Task: estimate the PET-MAD-S 1.6 (machine-learned potential) result for tetragonal TiRh2Sn in I4/mmm, No. 139.
Answer: shear modulus (VRH average) 67.84 GPa, E_Hill 180.1 GPa, elastic stiffness c11 233.1 GPa, elastic stiffness c12 146.8 GPa, elastic stiffness c13 131.8 GPa and elastic stiffness c33 281.4 GPa

Task: estimate the PET-MAD-S 1.6 (machine-learned potential) result for monoclinic PtPdTe2Se2 in P21/c, No. 14.
Answer: shear modulus (VRH average) 26.73 GPa, E_Hill 72.97 GPa, Poisson's ratio (Voigt–Reuss–Hill average) 0.365, longitudinal wave speed cL in a polycrystal 3.767 km s⁻¹, speed of sound (shear waves, polycrystal) 1.737 km s⁻¹ and elastic-constant Debye temperature TD 206.9 K

Q: What does PBEsol give for cubic Rb2PoBr6 in Fm-3m, No. 225?
A: The shear modulus (VRH average) is 6.20 GPa, the E_Hill is 15.97 GPa, the elastic stiffness c11 is 18.82 GPa, the elastic stiffness c12 is 9.38 GPa and the elastic stiffness c44 is 7.44 GPa.

Q: What does PET-MAD-S 1.6 (machine-learned potential) give for rhombohedral NaCa3Ta4N8 in R-3m, No. 166?
A: The shear modulus (VRH average) is 133.1 GPa, the E_Hill is 325.8 GPa, the elastic stiffness c11 is 417.8 GPa, the elastic stiffness c12 is 115.7 GPa, the elastic stiffness c13 is 91.24 GPa and the elastic stiffness c33 is 350.5 GPa.

Task: estimate the MACE-MPA-0+D3(BJ) (machine-learned potential) result for monoclinic Rb2Ga2As2O in C2/m, No. 12.
Answer: shear modulus (VRH average) 19.37 GPa, E_Hill 48.69 GPa, Γ-point frequency of the computational cell's topmost phonon branch 600.8 cm⁻¹, Poisson's ratio (Voigt–Reuss–Hill average) 0.257, longitudinal wave speed cL in a polycrystal 3.534 km s⁻¹ and speed of sound (shear waves, polycrystal) 2.021 km s⁻¹

Q: What does PET-OMat-S+D3(BJ) (machine-learned potential) give for orthorhombic Ga2Al3P4As in Imm2, No. 44?
A: The shear modulus (VRH average) is 46.31 GPa, the E_Hill is 116.9 GPa, the Poisson's ratio (Voigt–Reuss–Hill average) is 0.262, the Vickers hardness (empirical model) is 6.994 GPa, the longitudinal wave speed cL in a polycrystal is 6.538 km s⁻¹ and the speed of sound (shear waves, polycrystal) is 3.711 km s⁻¹.

Task: estimate the PET-MAD-S 1.6 (machine-learned potential) result for LaRh4In6 in I-42m.
Answer: shear modulus (VRH average) 39.52 GPa, E_Hill 105.3 GPa, elastic stiffness c11 165.9 GPa, elastic stiffness c12 63.96 GPa, elastic stiffness c13 73.02 GPa and elastic stiffness c33 188.6 GPa

Task: estimate the MACE-MPA-0 (machine-learned potential) result for rhombohedral Co3NiCu3 in R3m, No. 160.
Answer: shear modulus (VRH average) 76.32 GPa, E_Hill 199.2 GPa, elastic stiffness c11 311.4 GPa, elastic stiffness c12 131.7 GPa, elastic stiffness c13 84.93 GPa and elastic stiffness c33 309.2 GPa

Q: What does PBEsol give for ziesite (copper(II) pyrovanadate) (remark: not the ground state)?
A: The shear modulus (VRH average) is 27.99 GPa, the E_Hill is 73.84 GPa, the largest single-site spin moment (m_max) is 0.596 μ_B, the Poisson's ratio (Voigt–Reuss–Hill average) is 0.319, the longitudinal wave speed cL in a polycrystal is 5.212 km s⁻¹ and the speed of sound (shear waves, polycrystal) is 2.686 km s⁻¹.
As measured, Cu2V2O7 (Fdd2) has an ordered moment of 0.93 μB (for Cu, neutron diffraction).

Q: What does PET-OMat-S (machine-learned potential) give for Cs2ZnSnTe3Se in Cm?
A: The shear modulus (VRH average) is 6.77 GPa, the E_Hill is 17.50 GPa, the Γ-point frequency of the computational cell's topmost phonon branch is 210.1 cm⁻¹, the Cs2ZnSnTe4–Cs2ZnSnSe4 mixing energy (I-42m endmembers as reference) is 5.362 meV per atom, the Poisson's ratio (Voigt–Reuss–Hill average) is 0.292 and the longitudinal wave speed cL in a polycrystal is 2.184 km s⁻¹.

Q: What does SevenNet-l3i5 (machine-learned potential) give for rhombohedral Na2Li2SrP2 in R-3m, No. 166?
A: The shear modulus (VRH average) is 25.43 GPa, the E_Hill is 60.92 GPa, the elastic stiffness c11 is 74.71 GPa, the elastic stiffness c12 is 15.39 GPa, the elastic stiffness c13 is 17.69 GPa and the elastic stiffness c33 is 53.91 GPa.

Q: What does N12 give for monoclinic MgZnHg4Se6 in Cm, No. 8?
A: The shear modulus (VRH average) is 16.80 GPa, the E_Hill is 45.14 GPa, the Γ-point frequency of the computational cell's topmost phonon branch is 274.9 cm⁻¹, the MgHg2Se3–ZnHg2Se3 mixing energy (Imm2 endmembers as reference) is 0.912 meV per atom, the Poisson's ratio (Voigt–Reuss–Hill average) is 0.344 and the longitudinal wave speed cL in a polycrystal is 3.208 km s⁻¹.

Task: estimate the MACE-MPA-0 (machine-learned potential) result for tetragonal CaZn2Al2 in I4/mmm, No. 139.
Answer: shear modulus (VRH average) 31.99 GPa, E_Hill 80.97 GPa, elastic stiffness c11 85.37 GPa, elastic stiffness c12 33.10 GPa, elastic stiffness c13 45.42 GPa and elastic stiffness c33 107.2 GPa

Q: What does SevenNet-0+D3(BJ) (machine-learned potential) give for monoclinic Sr2Ag2ZrSe4S in Cm, No. 8?
A: The shear modulus (VRH average) is 18.92 GPa, the E_Hill is 50.91 GPa, the Γ-point frequency of the computational cell's topmost phonon branch is 257.0 cm⁻¹, the Sr2Ag2ZrS5–Sr2Ag2ZrSe5 mixing energy (C2/m endmembers as reference) is -0.911 meV per atom, the Poisson's ratio (Voigt–Reuss–Hill average) is 0.345 and the longitudinal wave speed cL in a polycrystal is 3.744 km s⁻¹.

Task: estimate the PET-OMAD-S (machine-learned potential) result for orthorhombic Sr3Mg2Au3Sn in Amm2, No. 38.
Answer: shear modulus (VRH average) 17.03 GPa, E_Hill 45.45 GPa, Poisson's ratio (Voigt–Reuss–Hill average) 0.335, longitudinal wave speed cL in a polycrystal 3.045 km s⁻¹, speed of sound (shear waves, polycrystal) 1.518 km s⁻¹ and elastic-constant Debye temperature TD 172.3 K

Q: What does Stillinger-Weber (force field) give for CdHg3S2Te2 in R3m?
A: The shear modulus (VRH average) is 18.26 GPa, the E_Hill is 48.97 GPa, the elastic stiffness c11 is 75.44 GPa, the elastic stiffness c12 is 39.09 GPa, the elastic stiffness c13 is 37.32 GPa and the elastic stiffness c33 is 83.98 GPa.

Q: What does SevenNet-0 (machine-learned potential) give for SrCuO2 in Cmmm?
A: The shear modulus (VRH average) is 58.37 GPa, the E_Hill is 148.6 GPa, the elastic stiffness c11 is 225.1 GPa, the elastic stiffness c12 is 118.6 GPa, the elastic stiffness c13 is 44.87 GPa and the elastic stiffness c33 is 156.0 GPa.

Task: estimate the PET-OMat-S (machine-learned potential) result for hexagonal ScCu2Al3 in P6/mmm, No. 191.
Answer: shear modulus (VRH average) 67.01 GPa, E_Hill 163.7 GPa, elastic stiffness c11 170.7 GPa, elastic stiffness c12 48.37 GPa, elastic stiffness c13 58.23 GPa and elastic stiffness c33 217.7 GPa

Q: What does PET-OMat-S (machine-learned potential) give for triclinic Pd8Cd3Ga in P1, No. 1?
A: The shear modulus (VRH average) is 31.53 GPa, the E_Hill is 87.21 GPa, the Γ-point frequency of the computational cell's topmost phonon branch is 194.4 cm⁻¹, the Pd2Cd–Pd2Ga mixing energy (C2/m endmembers as reference) is 1.467 meV per atom, the Poisson's ratio (Voigt–Reuss–Hill average) is 0.383 and the longitudinal wave speed cL in a polycrystal is 3.960 km s⁻¹.

Q: What does MACE-MPA-0+D3(BJ) (machine-learned potential) give for triclinic AlIn3Ga6P10 in P1, No. 1?
A: The shear modulus (VRH average) is 38.77 GPa, the E_Hill is 100.5 GPa, the Γ-point frequency of the computational cell's topmost phonon branch is 423.0 cm⁻¹, the In2Ga3P5–Al2Ga3P5 mixing energy (Imm2 endmembers as reference) is 1.786 meV per atom, the Poisson's ratio (Voigt–Reuss–Hill average) is 0.297 and the Vickers hardness (empirical model) is 5.854 GPa.

Q: What does PET-OMat-S (machine-learned potential) give for orthorhombic Nb2PdPtGe2 in Pmc21, No. 26?
A: The shear modulus (VRH average) is 67.10 GPa, the E_Hill is 179.8 GPa, the Γ-point frequency of the computational cell's topmost phonon branch is 258.6 cm⁻¹, the NbPtGe–NbPdGe mixing energy (Pnma endmembers as reference) is -4.464 meV per atom, the Poisson's ratio (Voigt–Reuss–Hill average) is 0.340 and the longitudinal wave speed cL in a polycrystal is 5.066 km s⁻¹.

Task: estimate the SevenNet-l3i5 (machine-learned potential) result for monoclinic Ta4Nb4Cr12Co3Ni in C2/m, No. 12.
Answer: shear modulus (VRH average) 62.69 GPa, E_Hill 171.4 GPa, Γ-point frequency of the computational cell's topmost phonon branch 335.3 cm⁻¹, TaNbCr3Co–TaNbCr3Ni mixing energy (P2/m endmembers as reference) 0.129 meV per atom, Poisson's ratio (Voigt–Reuss–Hill average) 0.367 and longitudinal wave speed cL in a polycrystal 5.486 km s⁻¹

Q: What does SevenNet-0 (machine-learned potential) give for orthorhombic La2AgCu in Pmn21, No. 31 (remark: doubtful: it relaxed to a cell whose proportions differ from the given one's by over 8%)?
A: The shear modulus (VRH average) is 7.21 GPa, the E_Hill is 20.58 GPa, the Poisson's ratio (Voigt–Reuss–Hill average) is 0.426, the longitudinal wave speed cL in a polycrystal is 2.862 km s⁻¹, the speed of sound (shear waves, polycrystal) is 1.026 km s⁻¹ and the elastic-constant Debye temperature TD is 115.4 K.

Task: estimate the SevenNet-0 (machine-learned potential) result for rhombohedral Ca4Pt2Pd in R-3m, No. 166.
Answer: shear modulus (VRH average) 23.77 GPa, E_Hill 62.44 GPa, elastic stiffness c11 85.96 GPa, elastic stiffness c12 43.31 GPa, elastic stiffness c13 39.16 GPa and elastic stiffness c33 86.51 GPa

Q: What does PET-OMat-S (machine-learned potential) give for rhombohedral Mg3ZnC4N8 in R-3m, No. 166?
A: The shear modulus (VRH average) is 29.22 GPa, the E_Hill is 79.28 GPa, the elastic stiffness c11 is 128.7 GPa, the elastic stiffness c12 is 38.40 GPa, the elastic stiffness c13 is 59.51 GPa and the elastic stiffness c33 is 353.2 GPa.

Task: estimate the EAM (force field) result for face-centered cubic gold.
Answer: shear modulus (VRH average) 30.08 GPa, E_Hill 84.46 GPa, elastic stiffness c11 168.8 GPa, elastic stiffness c12 135.3 GPa, elastic stiffness c44 44.51 GPa and Poisson's ratio (Voigt–Reuss–Hill average) 0.404
When it is measured, the shear modulus is 27 GPa, the Young's modulus is 79 GPa (annealed), the C11 is 186 GPa (single crystal, 298 K, adiabatic), the C12 is 157 GPa (fcc), the C44 is 42 GPa (cubic, single crystal, 296.5 K) and the Poisson's ratio is 0.412 (from Voigt-averaged single-crystal constants).

Q: What does PET-MAD-S 1.6+D3(BJ) (machine-learned potential) give for monoclinic zirconium trisulfide in P21/m, No. 11?
A: The shear modulus (VRH average) is 25.39 GPa, the E_Hill is 62.24 GPa and the Poisson's ratio (Voigt–Reuss–Hill average) is 0.226.

Q: What does r2SCAN give for tetragonal AgHg2BSe4 in I-4, No. 82?
A: The shear modulus (VRH average) is 17.01 GPa, the E_Hill is 46.68 GPa, the elastic stiffness c11 is 78.11 GPa, the elastic stiffness c12 is 51.96 GPa, the elastic stiffness c13 is 52.49 GPa and the elastic stiffness c33 is 75.72 GPa.

Q: What does SevenNet-l3i5 (machine-learned potential) give for Ba2SrFe2PbO9 in P-3m1?
A: The shear modulus (VRH average) is 57.31 GPa, the E_Hill is 147.7 GPa, the elastic stiffness c11 is 194.5 GPa, the elastic stiffness c12 is 77.97 GPa, the elastic stiffness c13 is 76.42 GPa and the elastic stiffness c33 is 199.9 GPa.

Task: estimate the PET-OMat-S (machine-learned potential) result for Ta4Co5IrAl6 in Fmm2.
Answer: shear modulus (VRH average) 56.22 GPa, E_Hill 151.8 GPa, Γ-point frequency of the computational cell's topmost phonon branch 403.7 cm⁻¹, Ta2Co3Al3–Ta2Ir3Al3 mixing energy (P-4m2 endmembers as reference) 0.695 meV per atom, Poisson's ratio (Voigt–Reuss–Hill average) 0.350 and longitudinal wave speed cL in a polycrystal 4.923 km s⁻¹

Q: What does PET-OMat-S+D3(BJ) (machine-learned potential) give for triclinic MgHg2STe2 in P1, No. 1?
A: The shear modulus (VRH average) is 12.50 GPa, the E_Hill is 34.16 GPa, the Poisson's ratio (Voigt–Reuss–Hill average) is 0.366, the longitudinal wave speed cL in a polycrystal is 3.043 km s⁻¹, the speed of sound (shear waves, polycrystal) is 1.398 km s⁻¹ and the elastic-constant Debye temperature TD is 149.6 K.

Q: What does r2SCAN give for Y2Ge2O7 in C2/m?
A: The shear modulus (VRH average) is 51.91 GPa, the E_Hill is 137.9 GPa, the Poisson's ratio (Voigt–Reuss–Hill average) is 0.328, the longitudinal wave speed cL in a polycrystal is 6.603 km s⁻¹, the speed of sound (shear waves, polycrystal) is 3.342 km s⁻¹ and the elastic-constant Debye temperature TD is 461.4 K.